Simulation summary

formula, symmetry, system, method, V/N [Å^3/atom], expt.
AlTaNb2W4, C2/m, -, r²SCAN, 16.5, -
scheelite-type CaMoO4, -, -, vdW-DF-cx, 12.9, "volume = 12.99 Å³/atom (298 K, diffraction)"
C3Cl3N3, C2/c, at 4 GPa, SevenNet-0+D3(BJ) (machine-learned potential), 14.0, C3Cl3N3 (Pmmn) at ambient pressure: volume = 21.63 Å³/atom (diffraction)
cubic CaZrO3, Pm-3m, -, WC, 13.8, volume = 12.99 Å³/atom (diffraction)
CaNiF6, R-3, -, HSE, 13.6, -
MoZn12, Im-3, -, PET-OMat-S (machine-learned potential), 15.8, -
PbGe3O8, C2/m, +1.6% strain applied along the [010] axis, GGA-PBEsol, 10.5, -
BaSrCu2Se2F2, P4mm, -, SevenNet-l3i5 (machine-learned potential), 19.8, -
BaBi2, Fd-3m, -, HSE, 36.3, -
MgIn2Se2Te2, C2, -1.2% isotropic strain within the (001) plane, SevenNet-0 (machine-learned potential), 32.6, -
Ba4MgZn3Ge4, Imm2, -, AM05, 27.9, -
Pt3Si, C2/m, -1% biaxial strain in the (100) plane, r2SCAN+D3(BJ)-ATM, 14.6, -